First-principles data

[r2SCAN+rVV10] NbV2S6 (space group C2/m): site moments (Nb) = 0.09 μB, site moments (V) = 1.17 μB
[r2SCAN+rVV10] TaSeS (space group R3m): site moments (Ta) = 0.32 μB, site moments (S) = 0.03 μB
[r2SCAN+rVV10] HfVTe4 (space group P2/m): site moments (V) = 1.78 μB
[r2SCAN+U+rVV10] KAg2MnBr8 (space group P-1): site moments (Ag) = -0.07 μB, site moments (Mn) = 4.49 μB
[r²SCAN] ordered MnSb0.75As0.25 (space group P-6m2): site moments (As) = -0.17 μB
[r2SCAN+U+rVV10] AgCrF6 (space group P-1): site moments (Ag) = -0.57 μB, site moments (Cr) = 1.58 μB
[r²SCAN] half-Heusler MnNiSb (space group F-43m): site moments (Mn) = 3.88 μB, site moments (Ni) = 0.18 μB, site moments (Sb) = -0.06 μB; vs expt.: ordered moment 3.85 μB (for Mn, XMCD sum rules), ordered moment 0.19 μB (for Ni, 15 K, polarized neutron scattering)
[r2SCAN+rVV10] PaOIBr (space group R3m): site moments (Pa) = 0.64 μB
[r²SCAN] AgCuNi2F8 (space group Cmmm): site moments (Ag) = -0.37 μB, site moments (Cu) = -0.89 μB, site moments (Ni) = 1.64 μB
[r2SCAN+rVV10] Cs2CrCl4 (space group I4/mmm): site moments (Cr) = 3.49 μB
[r2SCAN+rVV10] BaSr2Zn2Ga2 (space group R-3m): site moments (Ba) = 0.04 μB, site moments (Sr) = 0.03 μB
[r²SCAN] InV2O5 (space group Cmcm): site moments (V) = 1.14 μB
[r2SCAN+rVV10] Eu2O(OH)2 (space group P-3m1): site moments (Eu) = 6.66 μB
[r²SCAN] Ti4Mn2N (space group Fd-3m): site moments (Mn) = 2.80 μB, site moments (N) = 0.09 μB
[r²SCAN] ScCrO4 (space group I41/amd): site moments (Cr) = 0.80 μB
[r²SCAN] Mn3V(PO4)6 (space group R3): site moments (V) = 0.05 μB